First-principles data

Crystal; Symmetry; Case; Functional; Remark; Result; observed
B3N2P; I-4m2; +4.5% uniaxial strain along [100]; PET-OMat-S (machine-learned potential); -; "lowest optical phonon at the zone centre (negative if imaginary) 311.1 cm⁻¹; mean lattice thermal conductivity at 300 K 92.94 W/(m K); lattice thermal conductivity across the c axis at 300 K 106.7 W/(m K); lattice thermal conductivity along the c axis at 300 K 65.34 W/(m K); mean lattice thermal conductivity at 300 K with a single isotope of each element 99.47 W/(m K)"; -
calcium cobalt gold germanide CaCoAuGe2; F222; -; PBEsol+DMFT; -; calculated band gap 0.00 eV; -
Hf2RuAu intermetallic; Fm-3m; -; WC+SOC; -; calculated band gap 0.00 eV; -
CsNbRb2Se3Te; Cm; +3% uniaxial strain along [010]; DFT (LDA); -; calculated smallest direct gap 1.707 eV; -
Ti4MoAl3; I4/mmm; -; DFT (r2SCAN); -; formation energy -0.39 eV/atom; -
sodium cesium tantalum sulfide NaCsTa2S4; P-3m1; -; TASK; -; calculated smallest direct gap 1.555 eV; -
RuPtGa2; P4/mmm; -; LAK; -; density of states within about 0.2 eV of the Fermi level 0.244 states/eV per atom; -
Ti3Sb; Pm-3n; -; HISS; -; volume 17.3 Å³/atom; volume 17.76 Å³/atom (diffraction)
Bi2SSe; R3m; -; optB88-vdW; -; "density of states within about 0.2 eV of the Fermi level 0.392 states/eV per atom; mean Fermi velocity 7.010 10⁵ m/s"; -
KO; C2/m; -; DFT-PBEsol; -; volume 19.2 Å³/atom; KO (Cmce): volume 19.10 Å³/atom (diffraction)
FO4STl3; P-43m; -; vdW-DF3-opt2; -; volume 19.3 Å³/atom; -
ScHfIrCu intermetallic; F-43m; -; BLYP+SOC; -; "density of states within about 0.2 eV of the Fermi level 0.746 states/eV per atom; mean Fermi velocity 3.474 10⁵ m/s"; -
Nb11Os intermetallic; Immm; at 3 GPa; hybrid DFT (HSE06); -; calculated band gap 0.00 eV; -
In4As3Bi; P-43m; -; HLE16; -; calculated band gap 0.00 eV; -
calcium tin telluride CaSn2Te3; P-3m1; -; DFT (r2SCAN); -; lowest optical phonon at the zone centre (negative if imaginary) 33.09 cm⁻¹; -
yttrium vanadium sulfide YVS4; P-1; -; DFT (LDA); -; volume 22.2 Å³/atom; -
AsGeMgP; I212121; -; DFT-PBEsol; -; mean electron effective mass 0.15 m_e; -
NO3Y4; Pm-3m; -; DFT-PBEsol; -; "lowest optical phonon at the zone centre (negative if imaginary) 167.1 cm⁻¹; electron-phonon coupling constant λ 0.540; electrons' mean free path at 300 K 6.749 nm"; -
GeOSr3; Imma; -; mTASK; -; mean electron effective mass 0.21 m_e; -
H2NNa; P-421m; -; r²SCAN+D3(BJ); without LO-TO splitting; highest zone-center phonon frequency 3391 cm-1; H2NNa (Fddd): highest zone-centre phonon 3261 cm⁻¹ (powder, 295 K, Raman spectroscopy)
YRhPtAu intermetallic; Pmmm; -; hybrid DFT (HSE06); -; lowest optical phonon at the zone centre (negative if imaginary) 96.34 cm⁻¹; -
Ga5N2PSb2; R3m; -; WC; -; density of states within about 0.2 eV of the Fermi level 0.233 states/eV per atom; -
cesium indium chloride Cs2InCl5; I4mm; -; DFT (r2SCAN); -; formation energy -1.89 eV/atom; -
YAu2Zn3 intermetallic; P6/mmm; -; DFT-PBEsol; without LO-TO splitting; highest zone-center phonon frequency 241 cm-1; -
RhPt5 intermetallic; Cmmm; -; TPSS; doubtful: it includes the strain energy of another functional's geometry; formation energy 0.00 eV/atom; -
TbRu2B2; I4/mmm; -0.5% uniaxial strain along [110]; DFT-PBEsol; -; net magnetic moment 1.23 μB/atom; -
hafnium zirconium silicide HfZrSi2; Amm2; -; DFT-PBEsol; -; "density of states within about 0.2 eV of the Fermi level 0.255 states/eV per atom; mean Fermi velocity 5.046 10⁵ m/s; shear modulus (Hill average) 97.91 GPa; Young's modulus (Hill average) 243.0 GPa; Drude plasma energy (mean over directions) 3.633 eV; resistivity times mean free path, ρλ (mean over directions) 23.80 10⁻¹⁶ Ω m²"; -
c-boron monoarsenide; -; +5.4% shear strain between [110] and [001]; DFT (r2SCAN); without LO-TO splitting; highest zone-center phonon frequency 727 cm-1; unstrained BAs (zinc blende, F-43m): highest zone-centre phonon 698 cm⁻¹ (single crystal, 294 K, Raman spectroscopy)
SrMgAl4 intermetallic; P6/mmm; -; DFT-PBEsol; -; density of states within about 0.2 eV of the Fermi level 0.515 states/eV per atom; -
Ca3As2 (tricalcium diarsenide); P-3m1; -; M08-HX; -; calculated smallest direct gap 3.749 eV; -
iron zinc telluride FeZn3Te4; P-42m; -; PET-OMat-S (machine-learned potential); -; elastic Debye temperature 216.8 K; -
S3SeSn2; R-3m; -2.4% biaxial strain in the (0001) plane; mBJ; -; calculated smallest direct gap 1.597 eV; -